Simulation summary

PET-MAD-S 1.6+D3(BJ) (machine-learned potential) gives YAlF6 (Fm-3m) (remark: without LO-TO splitting) a highest phonon wavenumber at q = 0 (without LO–TO splitting) of 656 cm-1.
PET-MAD-S 1.6 (machine-learned potential) predicts that LiBaBi (P63/mmc) has a V/N of 33.8 Å³/atom.
DFT-LDA gives IrRh3 (Pmmm) a formation enthalpy of -0.01 eV atom⁻¹.
B3PW91 predicts that Rb2Mg2PBi (P4mm) has a computed direct gap Eg,dir of 1.707 eV.
HSE12s predicts that Hf2MnAu (P4/mmm) has a minimum optical phonon frequency ω_min at the Γ point (imaginary modes negative) of 99.73 cm-1.
GGA-PBEsol gives LiNbOsPb (F-43m) a minimum optical phonon frequency ω_min at the Γ point (imaginary modes negative) of 150.7 cm-1, an average high-frequency dielectric constant of 27.75, a direction-averaged n(0) of 5.268 and a birefringence n∥ − n⊥ relative to the optic axis of 0.000.
PET-MAD-S 1.6+D3(BJ) (machine-learned potential) gives RbMg4Sb3 (P4/mmm) (at 8 GPa) (remark: without LO-TO splitting) a highest phonon wavenumber at q = 0 (without LO–TO splitting) of 328 cm-1.
r²SCAN predicts that γ''-NbNi3 (I4/mmm) (-0.5% uniaxial strain along [110]) has an electronic density of states near the Fermi level (within about 0.2 eV) of 0.395 states/eV per atom, an average Fermi velocity of 4.221 10⁵ m/s, an energy difference ΔE with respect to the unstrained lattice of 0.264 meV per atom and a tension-positive uniaxial stress of -1.413 GPa.
HISS gives MgHgZn2S4 (P-4m2) a minimum optical phonon frequency ω_min at the Γ point (imaginary modes negative) of 40.63 cm-1.
r²SCAN gives In4C2SSe (I-4) a V/N of 21.4 Å³/atom.
MACE-MPA-0+D3(BJ) (machine-learned potential) gives Mg2PbSeS2 (C2/m) a V/N of 20.9 Å³/atom.
DFT-LDA predicts that KNa2Au3BiSb (R3m) has a V/N of 24.6 Å³/atom.
AM05 predicts that BaAg2HfSeS3 (P1) has an energy of mixing ΔE_mix (reference states: BaAg2HfSe4 and BaAg2HfS4, both in space group I222) of 1.804 meV per atom.
MACE-MPA-0 (machine-learned potential) predicts that TiS (Cmcm) has a V/N of 14.8 Å³/atom. As measured, TiS (R-3m) has a volume of 14.86 Å³/atom (diffraction).
HSE predicts that Cd3Hg2SSe4 (R3m) has a V/N of 28.5 Å³/atom.
GGA-PBEsol predicts that GaAlAs2 (Cm) has a V/N of 22.8 Å³/atom.